{"formula": "barium platinum phosphide Ba4PtP", "sg": "P2/m, #10", "xc": "DFT (PBEsol)", "lowest optical phonon at the zone centre (negative if imaginary) [cm⁻¹]": 44.90}
{"formula": "Zn3CdSb4P4", "sg": "P1, #1", "xc": "SG4", "formation energy [eV per atom]": 0.02}
{"formula": "Ba2Sb2O7", "sg": "C2/m", "xc": "HSE06 hybrid DFT", "calculated band gap [eV]": 4.12}
{"formula": "lead oxide PbO", "sg": "Imm2, #44", "case": "-0.8% biaxial strain in the (001) plane", "lab value": "unstrained PbO (P4/nmm): electron mobility 100 cm²/(V s) (300 K, Hall mobility, Hall effect)", "xc": "PBEsol on HSE06 bands+SOC", "electron mobility at 300 K (mean over directions) [cm²/(V s)]": 76.18, "electron mobility at 300 K (in the strained plane, on average) [cm²/(V s)]": 84.23, "electron mobility at 300 K (normal to the strained plane) [cm²/(V s)]": 60.07}
{"formula": "RbCs2NbO4", "sg": "I-42m", "xc": "SevenNet-0 (machine-learned potential)", "remark": "without LO-TO splitting", "highest zone-center phonon frequency [cm⁻¹]": 773}
{"formula": "Ba2PSbO6", "sg": "Fm-3m, #225", "xc": "GAM", "formation energy [eV per atom]": -1.80}
{"formula": "Al2PSb", "sg": "Cm, #8", "xc": "SCAN+rVV10", "volume [Å³ per atom]": 24.4}
{"formula": "rubidium potassium niobium oxide Rb2KNbO4", "sg": "I-42m, #121", "xc": "r2SCAN meta-GGA", "lowest optical phonon at the zone centre (negative if imaginary) [cm⁻¹]": 55.48, "mean electronic relative permittivity": 2.476, "long-wavelength refractive index (mean over directions)": 1.574, "birefringence (extraordinary less ordinary index)": 0.025}
{"formula": "VGa intermetallic", "sg": "Cmcm, #63", "case": "-0.75% biaxial strain in the (001) plane", "xc": "r2SCAN meta-GGA", "lattice constant a [Å]": 2.673, "lattice constant b [Å]": 9.967, "lattice constant c [Å]": 4.147, "density [g/cm³]": 7.254, "mean distance to the nearest neighbour [Å]": 2.514, "shortest distance from V to its first shell of neighbours [Å]": 2.514}
{"formula": "potassium lutetium selenide KLuSe2", "sg": "P-3m1, #164", "xc": "PET-OMAD-S (machine-learned potential)", "volume [Å³ per atom]": 27.5}
{"formula": "Al", "case": "-2.4% uniaxial strain along [111]", "lab value": "unstrained Al (Fm-3m): band gap 0 eV (a metal, no gap)", "xc": "OFR2", "calculated band gap [eV]": 0.00}
{"formula": "ZnIn4Sb4S", "sg": "R3m, #160", "xc": "r2SCAN meta-GGA", "lowest optical phonon at the zone centre (negative if imaginary) [cm⁻¹]": -26.29}
{"formula": "La2GeMoO8", "sg": "I-4, #82", "case": "+0.8% biaxial strain in the (001) plane", "xc": "r2SCAN meta-GGA", "strain normal to the (001) plane [%]": -0.773}
{"formula": "yttrium niobium nitride YNbN2", "sg": "P63/mmc, #194", "case": "+3% biaxial strain in the (0001) plane", "xc": "r2SCAN meta-GGA", "lattice constant a [Å]": 3.284, "lattice constant c [Å]": 10.91, "density [g/cm³]": 6.838, "mean distance to the nearest neighbour [Å]": 2.317, "shortest distance from Nb to its first shell of neighbours [Å]": 2.298, "longest distance from Nb to its first shell of neighbours [Å]": 2.298}
{"formula": "Au4AgSn3 intermetallic", "sg": "Pmm2, #25", "xc": "PET-OMat-S (machine-learned potential)", "volume [Å³ per atom]": 23.1}
{"formula": "lutetium hafnium zirconium nitride Lu4HfZrN6", "sg": "C2/m, #12", "xc": "HSE06 hybrid DFT", "formation energy [eV per atom]": -1.89}
{"formula": "HgZn3STe3", "sg": "P3m1", "case": "+0.8% biaxial strain in the (10-10) plane", "xc": "GAM", "lowest optical phonon at the zone centre (negative if imaginary) [cm⁻¹]": 23.95}
{"formula": "Na2YInO4", "sg": "P2/m", "xc": "HSE06 hybrid DFT", "remark": "without LO-TO splitting", "highest zone-center phonon frequency [cm⁻¹]": 531}
{"formula": "zinc hafnium oxide Zn2HfO4", "sg": "Pbam, #55", "xc": "r2SCAN meta-GGA", "lowest optical phonon at the zone centre (negative if imaginary) [cm⁻¹]": 47.12, "mean lattice thermal conductivity at 300 K [W/(m K)]": 8.794, "mean lattice thermal conductivity at 300 K with a single isotope of each element [W/(m K)]": 8.896}
{"formula": "MgCu2SiS2Se2", "sg": "Fmm2, #42", "xc": "DFT (PBEsol)", "remark": "doubtful", "static dielectric constant": 9.9}
{"formula": "Al5N2AsSb2", "sg": "R3m, #160", "xc": "DFT (PBEsol)", "volume [Å³ per atom]": 18.5}
{"formula": "hafnium zirconium nitride Hf2ZrN2", "sg": "R3m, #160", "xc": "DFT (PBEsol)", "lowest optical phonon at the zone centre (negative if imaginary) [cm⁻¹]": 68.98, "resistivity from phonons at 300 K (in the basal plane) [μΩ cm]": 108.3, "resistivity from phonons at 300 K (along c) [μΩ cm]": 83.59, "electron-phonon coupling constant λ": 0.902, "electrons' mean free path at 300 K [nm]": 2.194}
{"formula": "zinc cadmium indium sulfide ZnCd4In2S8", "sg": "I-4m2, #119", "xc": "HSE06 hybrid DFT", "remark": "doubtful: it includes the strain energy of another functional's geometry", "energy of mixing from Zn5In2S8 and Cd5In2S8 in the I-4m2 structure [meV/atom]": 5.732}
{"formula": "rubidium tin gallium fluoride RbSnGaF6", "sg": "P1, #1", "xc": "PET-MAD-S 1.6 (machine-learned potential)", "remark": "doubtful", "lowest optical phonon at the zone centre (negative if imaginary) [cm⁻¹]": 29.01}